Computed values

MS2 predicts that hexagonal MgYZn₄ [P6/mmm] has an E_form of -0.30 eV/atom.

PBEsol predicts that LiCu3TiS4 [P-43m] has an E_form of -0.87 eV/atom.

PBEsol gives tetragonal Zr₈CoNi₃ [P422] an E_form of -0.33 eV/atom.

r2SCAN+rVV10 gives tetragonal TaNi₂Cu [I4̄m2] an E_form of -0.14 eV/atom.

PBEsol gives HgSbP [R3m] an E_form of 0.13 eV/atom.

HSE06 gives hexagonal SrPt₃Al₂ [P6/mmm] (remark: doubtful: it includes the strain energy of another functional's geometry) an E_form of -1.16 eV/atom.

LDA predicts that TaWN2 [P31m] (remark: doubtful: it includes the strain energy of another functional's geometry) has an E_form of -1.19 eV/atom.

LDA gives zinc metagermanate ilmenite an E_form of -1.87 eV/atom.

LDA predicts that AlIn3P4 [Pm-3m] has an E_form of -0.08 eV/atom.

r2SCAN+D3(BJ) gives trigonal ordered Hf₀.₂₅Zr₀.₇₅Se₁.₅Te₀.₅ [P3m1] an E_form of -1.43 eV/atom.

SevenNet-0 (machine-learned potential) gives orthorhombic ordered BaScAgS₂Te₀.₅Se₀.₅ [Amm2] an E_form of -1.41 eV/atom.

MACE-MPA-0 (machine-learned potential) predicts that orthorhombic Cs₂Ni₂CoS₄ [Fmmm] (remark: doubtful: it relaxed to a cell whose proportions differ from the given one's by over 8%) has an E_form of -0.71 eV/atom.

HSE06 gives Y3ScPt4 [P4/mmm] an E_form of -1.33 eV/atom.

optPBE-vdW gives trigonal discandium carbide [P3̄m1] an E_form of -0.52 eV/atom.

AM05 predicts that rhombohedral vanadium aluminum carbide [R3̄m] has an E_form of -0.47 eV/atom. Measurements on V2AlC (P63/mmc) find a formation enthalpy of -188 kJ/mol (give or take 0.037, at 298 K, from a reaction's equilibrium temperature).

SG4 gives orthorhombic Ba₃TaN₃ [Cmcm] (remark: doubtful: it includes the strain energy of another functional's geometry) an E_form of -0.78 eV/atom.

BLYP gives tetragonal ordered LiMg₀.₅Zn₀.₅Sb [P4̄m2] an E_form of -0.53 eV/atom.

LAK predicts that cubic AuCu [Pm3̄m] has an E_form of -0.05 eV/atom. In the lab, AuCu (P4/mmm) shows a formation enthalpy of -18 kJ/mol (at 320 K, by liquid tin solution calorimetry).

WC predicts that tetragonal CaRuGa₂ [P4/mmm] has an E_form of -0.38 eV/atom.

PET-OMat-S (machine-learned potential) gives rhombohedral PdPt [R3̄m] an E_form of -0.02 eV/atom.

PBEsol predicts that monoclinic LiAg₂Sc₃O₆ [C2/m] has an E_form of -2.50 eV/atom.

PET-OMAD-S+D3(BJ) (machine-learned potential) predicts that orthorhombic Cs₂SiAsP [Ima2] has an E_form of -0.54 eV/atom.

rVV10 gives monoclinic HfSn₄S₁₀ [C2/m] an E_form of -0.71 eV/atom.

r2SCAN+rVV10 gives rhombohedral Li₅HF₄ [R3̄m] an E_form of -2.65 eV/atom.